{"compound": "HoTiSi", "space_group": "P4/nmm", "method": "DFT (r2SCAN)", "bulk modulus K [GPa]": 97}
{"compound": "Ag2CdSiTeSe3", "space_group": "Cm", "method": "DFT (r2SCAN)", "magnetization M [μB/atom]": 0.0}
{"compound": "LaRhSi", "space_group": "P213", "method": "r2SCAN+rVV10", "volumetric mass density [g/cm³]": 6.93, "energy above the convex hull of competing phases [meV per atom]": -25, "E_coh [eV per atom]": 6.00, "density of states at the Fermi energy [per eV per atom]": 0.30}
{"compound": "Mg2Al2S5", "space_group": "P-3m1", "method": "hybrid DFT (HSE06)", "minimum direct CB1–CB2 splitting near the CBM (HSE06, up to 5 eV) [eV]": 0.01}
{"compound": "Zr3MoRuGa", "space_group": "P3m1", "method": "DFT (r2SCAN)", "ΔEf [eV per atom]": -0.4}
{"compound": "ordered CdTe0.5Se0.5(001)", "space_group": "P-4m2", "method": "r2SCAN+rVV10", "γ_surf [J m-2]": 0.5}
{"compound": "AgMgInSe3", "space_group": "C222", "system": "temperature: 300", "method": "hybrid DFT (HSE06)", "phonon thermal conductivity in the direction of highest conductivity at room temperature from HSE06 Boltzmann transport calculations [W/m·K]": 1.72, "orientation-averaged phonon thermal conductivity at room temperature excluding phonon-isotope scattering (BTE with the HSE06 hybrid functional) [W/m·K]": 1.60, "four-phonon scattering rate normalized to the total rate for heat-carrying phonons at room temperature (BTE at the HSE06 level) [%]": 25.8, "Λ50 at room temperature (phonon BTE, HSE06) [nm]": 67.8, "a-axis lattice thermal conductivity at room temperature (BTE, HSE06) [W/m·K]": 1.32, "b-axis lattice thermal conductivity at room temperature (HSE06, phonon BTE) [W/m·K]": 1.71}
{"compound": "YB4", "space_group": "P4/mbm", "measured": "linear thermal expansion coefficient 7.68 10⁻⁶/K (ceramic, 293 to 1273 K, quasi-isotropic mean, pressed and sintered)", "method": "DFT (r2SCAN)", "r²SCAN fraction of the positive part of CTE(300 K) compensated by modes with γi < 0 [%]": 0.00, "r2SCAN full-QHA average linear CTE at room temperature [10⁻⁶/K]": 5.6, "mean (∂P/∂T)_V (300–1000 K, r2SCAN) [MPa/K]": 4.03}
{"compound": "antiperovskite Sr3GeO", "space_group": "Pnma", "method": "HSEsol", "calculated smallest direct gap [eV]": 0.62, "volumetric mass density [g/cm³]": 4.68, "energy above the convex hull of competing phases [meV per atom]": -21}
{"compound": "Tm2CO", "space_group": "C2/c", "method": "DFT (r2SCAN)", "volumetric mass density [g/cm³]": 10.62, "energy above the convex hull of competing phases [meV per atom]": 14}
{"compound": "La3Pd7Ge4", "space_group": "C2/m", "method": "r2SCAN, from the optical spectrum", "intraband plasma frequency [eV]": 2.67}
{"compound": "ZnMnTeO6", "space_group": "P42nm", "system": "temperature: 300", "method": "r2SCAN+U", "four-phonon scattering fraction for heat-carrying modes at room temperature from the Boltzmann transport equation with r2SCAN+U [%]": 5.6, "MFP above which phonons contribute half of κL at room temperature from the Boltzmann transport equation with r²SCAN+U [nm]": 72.3}
{"compound": "Ba2Ga", "space_group": "I4/mmm", "method": "anisotropic Eliashberg theory in r2SCAN", "anisotropic Eliashberg Tc with the r2SCAN functional (incl. SOC correction, if any) [K]": 0.2}
{"compound": "MgS", "space_group": "F-43m", "measured": "MgS (Fm-3m): formation enthalpy -347 kJ/mol (298 K)", "method": "hybrid DFT (HSE06)", "ΔEf [eV per atom]": -1.6}
{"compound": "Zn3SeS2", "space_group": "Cc", "method": "an optimally tuned hybrid (PBE-based, with a spin-orbit correction)", "min. direct gap minus Eg (optimally tuned hybrid DFT) [eV]": 0.00}
{"compound": "CaTh3P4", "space_group": "Cmmm", "method": "isotropic Eliashberg theory in r2SCAN", "r2SCAN superconducting transition temperature from isotropic Eliashberg theory [K]": 0.0}
{"compound": "kesterite Cu2ZnGeS4", "measured": "refractive index 2.65 (at 886 nm, variable-angle spectroscopic ellipsometry)", "method": "HSE06 with independent particles, at long wavelengths", "zero-frequency IPA birefringence from the HSE06 band structure": 0.009, "n(0) (HSE06, IPA)": 2.54}
{"compound": "Ag2GeTe2Se", "space_group": "Cmc21", "method": "hybrid DFT (HSE06)", "calculated smallest direct gap [eV]": 0.71}
{"compound": "CrMn4Co10Ga5", "space_group": "R-3m", "method": "DFT (r2SCAN)", "bulk modulus K [GPa]": 189}
{"compound": "LaCoN3", "space_group": "P4bm", "system": "no spin", "method": "DFT (r2SCAN)", "ΔEf [eV per atom]": -0.5}
{"compound": "Heusler ScPd2In", "method": "DFT (r2SCAN)", "ΔEf [eV per atom]": -0.9}
{"compound": "CeSiBO5", "space_group": "P31", "method": "r2SCAN+rVV10", "G-modulus [GPa]": 73, "modulus of elasticity [GPa]": 190}
{"compound": "Ga2GeTe", "space_group": "I-42d", "system": "pair: Ge Te", "method": "a learned potential, in random cells that it relaxed and DFT didn't", "ordering energy from a machine-learning potential, with cells relaxed by the potential rather than by DFT [meV per atom]": 59}
{"compound": "LiBO2", "space_group": "I-42d", "measured": "LiBO2 (P21/c): optical gap 7.56 eV (vacuum-UV transmission cutoff); LiBO2 (phase not stated): density 2.18 g/cm³ (298 K, monoclinic)", "method": "hybrid DFT (HSE06)", "calculated smallest direct gap [eV]": 9.30, "volumetric mass density [g/cm³]": 2.91, "energy above the convex hull of competing phases [meV per atom]": -19}